Calculated properties

Calculations on Al2SnWO8 (Cm) with DFT-PBE yield an a of 12.34 Å, a b of 3.817 Å, a unit cell dimension c of 6.531 Å, a density ρ of 5.488 g/cm^3, an avg. NN distance rNN of 1.853 Å and a lattice angle β of the conventional cell of 107.7 °. Calculations on WTiS2Te2 (P-6m2) with DFT-PBEsol yield a total magnetic moment per atom of 0.0 μB per atom. With revPBE, we obtain for Ni2GeSi (Pmn21) a DOS within ~0.2 eV of EF of 0.279 states/eV per atom. With DFT-r2SCAN, we obtain for strontium selenogallate (Cccm) (+1.2% equibiaxial strain in (010)) a directionally averaged hole effective mass (harmonic mean) of 0.710 m₀, a ΔE vs. the undeformed cell of 1.975 meV/atom and a half-trace of the in-plane stress tensor (compression negative) of 1.005 GPa. With rev-vdW-DF2, we obtain for anti-CdI2-type dititanium monoxide (+1% equibiaxial strain in (0001)) a DOS within ~0.2 eV of EF of 0.370 states/eV per atom. With PET-OMat-S (machine-learned potential), we obtain for Ti2NbAl5 (Pmm2) (-2% equibiaxial strain in (100)) an atomic volume of 16 Å^3/atom. With DFT-PBE, we obtain for Ag2ClBr (Imma) an E_f of -0.4 eV atom⁻¹. With DFT-r2SCAN, we obtain for FeCo (Pm-3m) (on the lattice of TiCo) (remark: doubtful) a DOS within ~0.2 eV of EF of 0.257 states/eV per atom, a mean carrier speed at the Fermi energy of 7.216 10⁵ m/s and a spin polarisation of the electronic states near the Fermi level of 16.93 %. With PET-OMat-S (machine-learned potential), we obtain for CrTaSe4 (Cmmm) an E_f of -0.5 eV atom⁻¹. With GW (G₀W₀@PBE), we obtain for platinous sulfide (P4_2/mmc) (sheared by +1.8% between the [110] and [001] axes) a computed lowest direct band-gap energy E_dir of 1.330 eV. In experiments on PtS (tetragonal, B17, P42/mmc), the band gap is 0.64 eV (polycrystal, thermal gap, p-type). Calculations on ZrRuN2 (R-3m) with PET-OMat-S (machine-learned potential) yield an atomic volume of 11 Å^3/atom. With DFT-PBE, we obtain for trigonal tellurium a Hill-averaged shear modulus GH of 15.04 GPa, an aggregate Young's modulus Y (VRH) of 36.44 GPa, a c11 of 29.27 GPa, a c12 of 6.78 GPa and a c13 of 20.17 GPa. In experiments on it, the shear modulus is 16 GPa (trigonal), the Young's modulus is 41.2 GPa (291 K), the C11 is 32.57 GPa (single crystal), the C12 is 8.45 GPa (single crystal) and the C13 is 25 GPa (trigonal, adiabatic). With DFT-PBE, we obtain for MoNbN2 (P-6m2) an atomic volume of 11 Å^3/atom. Calculations on ReMoSTe3 (P3m1) with DFT-PBE yield a DOS within ~0.2 eV of EF of 0.721 states/eV per atom. Calculations on BaVO2S (Pmm2) (antiferromagnetic order between adjacent (001) planes) with r2SCAN+rVV10 (remark: doubtful: it includes the strain energy of another functional's geometry) yield an energy difference E − EFM (reference initialized as FM) of 10.80 meV per V atom. Calculations on AuO2 (Fm-3m) with DFT-PBE (remark: doubtful: it includes the strain energy of another functional's geometry) yield a relative energy vs. the Fd-3m polymorph of 202.3 meV/atom.